DFT results

Hg3S2Se (Cmc21, #36) / DFT (r2SCAN) / volume per atom 27 Å³ per atom
wurtzite-kesterite ZnCu2SiS4, +2% uniaxial strain parallel to [100] / PET-OMat-S (machine-learned potential) / volume per atom 19 Å³ per atom; vs measured: unstrained ZnCu2SiS4 (Pmn21): volume = 18.26 Å³/atom (296 K, diffraction)
Bi2Ti4O11 (C2/m), +0.5% uniaxial strain along [010] / DFT (r2SCAN) (remark: without LO-TO splitting) / highest optical phonon frequency at Γ 897 cm⁻¹
ordered CdSe0.6Te0.4 (Imm2, #44) / Stillinger-Weber (force field) (remark: without LO-TO splitting) / highest optical phonon frequency at Γ 247 cm⁻¹
GeTe2 (P21/c, #14), at 3 GPa / r2SCAN+D3(BJ)+SOC / computed E_gap 0.0 eV; vs measured: GeTe2 (phase not stated): optical gap = 0.7 eV (film, crystallised by annealing at 200 C, 100 nm thick, Tauc plot)
NbWTiO9 (niobium tungsten titanium oxide) (P3m1, #156) / r2SCAN-L / mean density of states in a window of roughly ±0.4 eV centred on EF 0.475 states/eV per atom / electron spin polarization in an energy window around EF -67.14 % / largest on-site spin moment 0.546 Bohr magnetons
HfAlSe (hafnium aluminum selenide) (P4/nmm, #129) / optPBE-vdW / volume per atom 20 Å³ per atom
ordered Cd0.4Zn0.6O (Cm, #8), -2.4% uniaxial strain parallel to [100] / PET-MAD-S 1.6 (machine-learned potential) (remark: without LO-TO splitting) / highest optical phonon frequency at Γ 562 cm⁻¹
Gd2ScInO (gadolinium scandium indium oxide) (P4/mmm, #123) / SevenNet-l3i5 (machine-learned potential) (remark: not the ground state) / elastic constant C44 44.40 GPa / Hill-averaged Poisson ratio 0.320 / isotropic aggregate VP 4.139 km s⁻¹ / polycrystalline shear wave velocity 2.130 km s⁻¹ / ΘD (elastic) 255.7 K
BaCdCu2P2 (barium cadmium copper phosphide) (P-3m1, #164) / DFT (r2SCAN) / enthalpy of formation -0.5 eV per atom
Sc3Ni2Hg (P4/mmm) / hybrid DFT (HSE06) / computed E_gap 0.0 eV
ScCdGaAl (Pmmm), on the lattice of ScZnGaAl / AM05 / mean density of states in a window of roughly ±0.2 eV centred on EF 0.299 states/eV per atom / mean Fermi speed 7.610 10⁵ m/s
Mg5SSe4 (I4/mmm) / CAM-B3LYP (remark: doubtful: the k-mesh, or the interpolation on it, may be too coarse) / computed E_gap 6.2 eV
Ca3Al4Sn2 (P-62m) / DFT (PBEsol) / volume per atom 23 Å³ per atom
WV3N4 (Pmm2), on the lattice of WMo3N4 / hybrid DFT (HSE06) / mean density of states in a window of roughly ±0.2 eV centred on EF 0.254 states/eV per atom
LaSeO3Cl (P21/m, #11) / DFT (r2SCAN) / computed minimum direct band gap 5.163 eV